DFT results

SiO₂ in P6₃22, -1.6% strain applied along the [112̄0] axis by Vashishta (force field) -> volume 15.0 Å³ per atom [experiment: unstrained SiO2 (P3121): volume 12.58 Å³/atom (diffraction)]
Ti3Fe4In in P4/mmm by HSE06 -> calculated band gap 0.00 eV
Zr6InSi in P-6m2 by optB88-vdW (remark: doubtful: it includes the strain energy of another functional's geometry) -> formation energy -0.27 eV per atom
Sc4SbS3 in Pmm2 by MACE-MPA-0 (machine-learned potential) (remark: without LO-TO splitting) -> highest zone-center phonon frequency 271 cm⁻¹
Mn-Ir compound Mn₃Ir₄ in I4/mmm by PBEsol -> spin polarisation near the Fermi level 2.89 %, largest spin moment on one atom 0.704 μB
Co-Cu compound Co₄Cu₃ in I4/mmm, -3% strain applied along the [100] axis by HSE06 -> calculated band gap 0.00 eV
Rb₃TaCO₈ in Cm by PET-MAD-S 1.6 (machine-learned potential) -> lowest optical phonon at the zone centre (negative if imaginary) 57.54 cm⁻¹
CoNi5 in Cmmm by EAM (force field) -> lowest optical phonon at the zone centre (negative if imaginary) 185.9 cm⁻¹
iron titanium sulfide FeTi₂S₄ in Fd3̄m, at 4 GPa by r2SCAN -> density of states within about 0.4 eV of the Fermi level 0.687 states/eV per atom, spin polarisation near the Fermi level 9.40 %, largest spin moment on one atom 2.650 μB
delafossite YCuO₂ in R3̄m by PBEsol -> mean electron effective mass 0.65 electron masses
zinc oxide ZnO in I4/m by r2SCANh -> calculated band gap 2.36 eV [experiment: ZnO (hexagonal): band gap 3.3 eV (4 K, direct)]
HfSn₃SSe₇ in P3m1 by HSE06+D3 -> calculated band gap 1.18 eV
potassium lanthanum ruthenium oxide K₂LaRuO₆ in Fm3̄m by PBEsol -> Poisson's ratio (Hill average) 0.326, longitudinal speed of sound in a polycrystal 6.188 km/s, transverse speed of sound in a polycrystal 3.145 km/s, elastic Debye temperature 424.7 K
strontium aluminum tantalum oxide Sr₂AlTaO₆ in P4/mmm, P4/mmm-ordered, unlike-pair fraction 67% by DD-RSH-CAM -> median energy of the optical transitions 12.07 eV
Ag-Cu-Al compound Ag₂CuAl₆ in Immm by r2SCAN+rVV10 -> volume 17.4 Å³ per atom
Fe2O in P-3m1 by WC -> net magnetic moment 2.18 μB per atom
Zr-Cu-Zn-Ga compound Zr₄CuZnGa₂ in R3̄m by LDA (VWN) -> density of states within about 0.2 eV of the Fermi level 0.774 states/eV per atom
Pd-Au-In-Sn compound Pd₂Au₈InSn in P1̄, biaxial ε_∥ = -1.5%, (001) plane by PBEsol -> volume 17.1 Å³ per atom
Cu₆SbSn in P6̄m2 by SevenNet-l3i5 (machine-learned potential) -> volume 14.6 Å³ per atom
Ti-Nb-Ir compound Ti₅Nb₄Ir in P4/mmm by PBEsol -> formation energy -0.15 eV per atom
Ti-Ag-Al compound TiAg₂Al₅ in I4/mmm, using the TiCo₂Al₅ cell parameters by PBEsol -> density of states within about 0.2 eV of the Fermi level 0.382 states/eV per atom, shear modulus (Hill average) 83.93 GPa, Young's modulus (Hill average) 222.5 GPa, elastic constant C11 309.6 GPa, elastic constant C12 131.6 GPa, elastic constant C13 194.7 GPa
rubidium lithium cobalt selenide RbLiCoSe₂ in I4̄m2, using the RbLiCdSe₂ cell parameters by PBEsol -> density of states within about 0.2 eV of the Fermi level 0.538 states/eV per atom, spin polarisation near the Fermi level -68.61 %, shear modulus (Hill average) 9.53 GPa, Young's modulus (Hill average) 23.15 GPa, elastic constant C11 44.26 GPa, elastic constant C12 -0.23 GPa
Fe₆C₃N₂ in R3̄m, at 6 GPa by LDA -> density of states within about 0.4 eV of the Fermi level 0.817 states/eV per atom
cubic BaVO₃, uniaxially strained by +3% along [111], zero transverse strain by LDA (remark: doubtful) -> net magnetic moment 0.00 μB per atom
B2 NiMn in Pm3̄m, biaxial ε_∥ = -0.5%, (001) plane by LDA -> orbital moment of the most magnetic element 0.014 μB, energy relative to the unstrained cell 0.104 meV/atom, mean in-plane stress, positive in tension -0.360 GPa
chromium bismuth telluride Cr₂BiTe₆ in P3̄1m, ISPIN = 1 by LDA -> volume 26.0 Å³ per atom
Sr2HfPtO6 in Fm-3m, at 5 GPa by r2SCAN -> volume 12.7 Å³ per atom
PbGe₃O₈ in C2/m, -1.6% strain applied along the [010] axis by r2SCAN -> longest distance from Pb to its first shell of neighbours 2.151 Å, mean transverse strain 0.604 %
iridium cobalt silicide IrCoSi in P4/nmm by mBEEF -> volume 11.8 Å³ per atom
In₄NP₂As in Pmm2 by r2SCAN -> formation energy -0.22 eV per atom
silver cobalt tin sulfide Ag₂CoSnS₄ in I4̄, biaxial ε_∥ = -0.5%, (001) plane by MACE-MPA-0 (machine-learned potential) -> volume 22.8 Å³ per atom
rubidium chromium selenide RbCrSe₂ in R3̄m, up-up-down-down spin configuration by optPBE-vdW -> largest spin moment on one atom 2.939 μB, energy relative to the parallel start 51.57 meV per Cr atom